According to PBE0@PBE, ditantalum pentoxide (Pmmn) (-1.5% uniaxial strain along [001]) has a calculated energy gap of 4.6 eV. Measurements on unstrained Ta2O5 (phase not stated) find a band gap of 4.2 eV (300 K).

At the PBE level, AlZnScC2 (P-4m2) (at 3 GPa) shows a calculated energy gap of 0.6 eV.

According to GFN1-xTB (tight binding), fluorite-type nickel disilicide (+2.4% biaxial strain in the (001) plane) has a lowest optical-branch frequency at the BZ center (negative for an imaginary mode) of 143.5 cm-1.

According to SCAN, dilithium cuprate (C2/c) (-1.5% uniaxial strain along [100]) has a density of states within about 0.2 eV of the Fermi energy of 0.438 states/eV per atom.

According to r2SCAN+D3(BJ), Zn3MgS4 (P3m1) has a mean atomic volume of 20 Å³ per atom.

According to rVV10, TcCuAgCl6 (R3) has a calculated energy gap of 0.0 eV.

According to PBEsol, HfCoNiSi2 (P4/nmm) has an E_form of -0.8 eV per atom.

According to PBE, Bi3In5 (I4/mcm) has a calculated energy gap of 0.0 eV. In the lab, it shows a band gap of 0 eV (tetragonal, a metal, no gap).

According to GLLB-SC, SnHf3O8 (P-4m2) has a calculated min. direct gap of 4.976 eV.

At the PBEsol level, AgNiSbCl (R3m) shows a density of states within about 0.2 eV of the Fermi energy of 0.559 states/eV per atom and a mean Fermi velocity ⟨v_F⟩ of 3.394 10⁵ m/s.

According to revPBE+D3(BJ), sodium bromide (Fm-3m) (on the lattice of AgBr) has a hole effective mass m_h* harmonically averaged over directions of 0.918 m0.

According to HSE06@PBE, strontium metaplumbate (I4/mcm) (on the lattice of BaPbO3) has a calculated energy gap of 0.4 eV. When unstrained SrPbO3 (Pnma) is measured, the band gap is 1.76 eV (optical).